At the MACE-MPA-0 (machine-learned potential) level, a neutral Ta interstitial in MoTaS3Te (P3m1) (24-atom cell, chemical potentials of the pure elements) (remark: doubtful: it includes the strain energy of another functional's geometry) shows a formation enthalpy of -0.20 eV.
At the PBE level, a (001)-oriented slab of PdCo (~9 Å slab cut parallel to {311} of the cubic parent structure, with Ir occupying the outermost Pd sites) shows a net magnetic moment μ of 1.10 Bohr magnetons per atom.
According to r2SCAN, a neutral Nb monovacancy (6-fold site) in VNb2Ta3N6 (P3) (36-atom cell, chemical potentials of the pure elements) (remark: doubtful: it includes the strain energy of another functional's geometry) has a formation enthalpy of 4.85 eV.
At the mBJ level, In replacing Ge (site 2 of 2) in ordered Ge2.5Si0.5N4 (I-4) (site fraction 1/10) shows a net spin magnetization integrated over the cell of 1 μ_B and a maximum site-projected spin moment of 0.551 μ_B.
At the PBE level, the (11-20) surface of Cs2FI (R-3m) (7.2 Å film) shows an ionisation energy of 4.92 eV.
At the PBEsol level, the (110) surface of NiPtK4H4 (P4/mmm) (5.7 Å thick film) shows an electron affinity χ of 1.84 eV.
At the PBE level, P replacing S (next to 3 W) in WNbS4 (P-6m2) (site fraction 1/16) (remark: doubtful) shows a D(E) averaged from about 0.4 eV below to about 0.4 eV above EF of 0.465 states/eV per atom.
According to HSEsol, the (10-10) surface of WTeO6 (R-3) (4.4 Å thick film) has an ionisation energy of 10.06 eV.
According to PBEsol, Ag replacing Ca in calcium indate (CaIn2O4) (I41/amd) (site fraction 1/4) has a net spin magnetization integrated over the cell of 0.999 μ_B and a maximum site-projected spin moment of 0.348 μ_B.
At the LDA level, the (100) surface of IrTiSi2 (P21/m) (9.2 Å thick film) (remark: doubtful: it includes the strain energy of another functional's geometry) shows a γ_surf of 1.34 J m⁻².
At the revPBE level, the (001) surface of NiFe4 (I4/mmm) (14.2 Å thick film) (remark: doubtful: it includes the strain energy of another functional's geometry) shows a γ_surf of 2.58 J m⁻².
According to HSE06, CuV2O6 (P-1) has a theoretical HOMO-LUMO gap of 3.305 eV and a maximum site-projected spin moment of 0.743 μ_B. Experiment gives it an ordered moment of 0.72 μB (for Cu, assuming one of two possible magnetic structures, extrapolated to 0 K, by neutron diffraction, on a powder).
At the LDA level, AlNi2As (Pmn21) (-0.8% biaxial strain in the (001) plane, indexed on the ordered cell) shows a D(E) averaged from about 0.4 eV below to about 0.4 eV above EF of 0.355 states/eV per atom.
At the WC level, a (110)-oriented slab of titanium nitride (TiN) (~8 Å thick, outermost Ti replaced by Hf) shows a theoretical band gap of 0.00 eV.
According to PBEsol, CsRbPtI6 (F-43m) has a formation energy of -1.02 eV per atom.
At the PBE level, the (010) surface of CoNiGeSi (P21/m) (6.5 Å film) shows a theoretical band gap of 0.00 eV.
According to r2SCAN+rVV10, Mn replacing Mo in ordered W0.5Mo0.5Pt (Pmm2) (site fraction 1/8) has a D(E) averaged from about 0.4 eV below to about 0.4 eV above EF of 0.568 states/eV per atom, a spin polarisation near the Fermi level of 2.61 %, a net spin magnetization integrated over the cell of 3.438 μ_B and a maximum site-projected spin moment of 3.805 μ_B.
At the LDA level, Mo5W2 (C2/m) shows a theoretical band gap of 0.00 eV.
According to EAM (force field), AuAg3 (P-3m1) has a Γ-point frequency of the computational cell's topmost phonon branch of 161.9 cm-1 and a mixing enthalpy (reference states: Au and Ag, both in space group P63/mmc) of -7.001 meV/atom.
According to PET-OMat-S (machine-learned potential), the (010) surface of Al2Ru3Nb (Cmmm) (6.4 Å thick film) has a γ_surf of 2.12 J m⁻².
According to MACE-MPA-0 (machine-learned potential), SnHfSr2O6 (Pmna) has a volume per atom of 13.8 Å3/atom.
At the PBEsol0 level, beryllium bromide (BeBr2) (P3121) shows a theoretical widest DOS gap near the Fermi level EF of 6.908 eV and a theoretical HOMO-LUMO gap of 6.908 eV.
At the PBE level, the (0001) surface of Ni2CoFe4 (R-3m) (11.5 Å thick film) shows a net magnetic moment μ of 2.05 Bohr magnetons per atom.
According to r2SCAN, the neutral H interstitial in strontium diazenide (SrN2) (I4/mmm) (N-rich environment, 24 atoms per supercell) has a formation enthalpy of 0.72 eV.
According to PBEsol, Fe replacing Al in aluminum diboride (AlB2) (P6/mmm) (site fraction 1/8) has a substitution energy of -0.22 eV.
At the LDA level, TiKPBr (R3m) (remark: doubtful: it includes the strain energy of another functional's geometry) shows a formation energy of -1.06 eV per atom.
According to PBE, the (11-20) surface of AlH3 (R-3c) (11.0 Å film) has an electron affinity χ of 4.50 eV.
According to PW91, the (10-10) surface of TiCrSb2 (P-3m1) (10.5 Å film) (remark: doubtful: it includes the strain energy of another functional's geometry) has a γ_surf of 1.04 J m⁻².
According to PBE0, Al3PSb2 (Cm) has a theoretical widest DOS gap near the Fermi level EF of 2.354 eV and a theoretical HOMO-LUMO gap of 2.354 eV.
According to HSEsol, Nb replacing Ti in PtTi2Ba4O10 (Cmce) (site fraction 1/4) (remark: doubtful) has a theoretical widest DOS gap near the Fermi level EF of 1.922 eV.
At the PBE level, neutral Co on the Ta site in ordered Ta0.5Nb0.5Co2 (F-43m) (cell size N_atoms = 24) shows a D(E) averaged from about 0.4 eV below to about 0.4 eV above EF of 1.423 states/eV per atom, a spin polarisation near the Fermi level of -16.24 % and a maximum site-projected spin moment of 1.144 μ_B.
According to PBE, the (100) surface of TiNbGe2Si2 (C2) (6.5 Å film) has a workfunction of 4.26 eV.